Simulation summary

1. orthorhombic InNOZn [Pmc2_1]: r2SCAN+rVV10 calculated electronic gap between occupied and empty levels 0.184 eV
2. romarchite (tin monoxide), substitutional carbon on the oxygen site, 1 in 16: HSE06 (remark: doubtful: it includes the strain energy of another functional's geometry) substitutional energy 6.22 eV
3. rhombohedral Ca4ClIN2 [R-3m], substitutional oxygen on the nitrogen site, 1 in 8: PBEsol substitutional energy -2.51 eV
4. Au3Sb2 [P-3m1]: SCAN+rVV10 near-Fermi-level density of states (DOS, window half-width ≈ 0.2 eV) 0.399 states/eV per atom
5. trigonal As2In3P [P3m1], neutral vacant indium site (site 6 of 6), 48-atom cell: r2SCAN (remark: doubtful: the moment doesn't fit the electron count, so bands are partly filled on this k-mesh) M_tot per cell 0.556 Bohr magnetons, highest spin moment of any atom 0.126 Bohr magnetons
6. monoclinic BaS2Sr2Te [Cc]: HSE06 Voigt–Reuss–Hill shear modulus 25.11 GPa, polycrystalline Young's modulus (Hill) 62.51 GPa, E_mix (ref. BaSr2S3 and BaSr2Te3, both C2/c) 47.64 meV per atom, Poisson's ratio νH in the Hill approximation 0.245, longitudinal acoustic velocity (polycrystalline average) 4.174 km s⁻¹, polycrystalline transverse sound velocity 2.427 km s⁻¹
7. orthorhombic SiS2 [Ibam]: rVV10 a 5.486 Å, b-axis lattice constant 9.525 Å, cell parameter along the c axis 5.593 Å [lab value: a = 5.564 Å (structure determination, on the paper's own axes)]
8. monoclinic In5NP4 [Cm], neutral native indium interstitial, 30-atom cell, from the pure elements: HSE06 (remark: doubtful: it includes the strain energy of another functional's geometry) ΔEf 0.71 eV
9. triclinic As2GaIn2P [P1], neutral vacant gallium site, 36-atom cell: HSE06 calculated largest energy gap near the Fermi level 0.791 eV, calculated electronic gap between occupied and empty levels 0.000 eV
10. tetragonal Cu4Zn3 [I4/mmm], neutral vacant copper site (next to 8 Cu and 6 Zn), 35-atom cell, Zn-rich: PBEsol ΔEf 0.43 eV
11. monoclinic Al11RuY [C2/m], substitutional strontium on the yttrium site, 1 in 4: PET-MAD-S 1.6 (machine-learned potential) substitutional energy 0.69 eV
12. LaAuSi [P-6m2]: PBEsol (remark: without LO-TO splitting) highest Γ-point phonon frequency 289 cm⁻¹
13. tetragonal Fe6MnNi8Pt [I4mm], substitutional cobalt on the iron site (site 3 of 6), 16.7% Co: BEEF-vdW near-Fermi-level density of states (DOS, window half-width ≈ 0.4 eV) 0.922 states/eV per atom, spin polarization near the Fermi level -30.95 %, M_tot per cell 23.25 Bohr magnetons, highest spin moment of any atom 2.902 Bohr magnetons
14. orthorhombic Al5AuPtSr(1 0 0) slab [Imm2], 6.2 Å film: r2SCAN+D3(BJ)-ATM work function 3.98 eV
15. monoclinic Ir2Mg3Ru2ScZn4 [Cm]: PET-OMat-S (machine-learned potential) formation enthalpy -0.27 eV per atom
16. cubic K2NbO6Ta [Fm-3m]: LDA formation enthalpy -3.09 eV per atom